Computed values

| Crystal | Space group | System | Theory | Computed Eg^dir [eV] | measured |
|---|---|---|---|---|---|
| ordered W₀.₅Mo₀.₅SSe | P3m1 | - | LDA (VWN) | 1.455 | W0.5Mo0.5SSe (alloy, P63/mmc): optical gap 1.74 eV (nanostructure, UV-Vis absorbance) |
| γ-copper monobromide | F4̄3m | +0.8% uniaxial strain along [110] | BLYP | 0.753 | unstrained CuBr (F-43m): band gap 3.08 eV (direct) |
| Mo4S3Te5 | Cm | - | HSE06@PBE | 0.673 | - |
| BiSbSe3 | - | sheet, +1% biaxial strain in its plane | HSEsol | 1.201 | - |